DFT results

Within PBEsol, hexagonal TaW2N3 [P-62m] is found to have a mean atomic volume of 10.2 Å³/atom.

Within MACE-MPA-0 (machine-learned potential), InAlP2 [R-3m] is found to have a formation energy per atom of -0.17 eV atom⁻¹.

Within vdW-DF2, tetragonal Tl2CdCl4 [I4/mmm] is found to have a CBM effective mass of 0.46 m₀.

tetragonal ordered Mg0.25Zn0.75S [I-42m] was studied in PBEsol, where its CBM effective mass equals 0.19 m₀.

Experimentally, PbS (Fm-3m) has a density of 7.61 g/cm³ (cubic) and a = 5.94 Å (cubic). galena (PbS) [Fm-3m] was studied in PBEsol, where its density ρ equals 7.746 g/cm³, its mean nearest-neighbour distance equals 2.949 Å, its lattice parameter along the a axis equals 5.898 Å and its mean bond length between the S site and its 6 nearest neighbours equals 2.949 Å.

When Ti3Sb (A15, Pm-3n) is measured, the band gap is 0 eV (a metal, no gap). Within HSE03, Ti3Sb [P63/mmc] is found to have a calculated band gap of 0.00 eV.

Measurements on Al (Fm-3m) at ambient pressure find a volume of 16.41 Å³/atom (diffraction). cubic Al [Fm-3m] (at a pressure of 10 GPa) was studied in r2SCAN, where its mean atomic volume equals 14.6 Å³/atom.

PtAl4 [I4/mmm] was studied in PET-OMAD-S (machine-learned potential), where its minimum optical phonon frequency ω_min at the Γ point (imaginary modes negative) equals 74.87 cm⁻¹.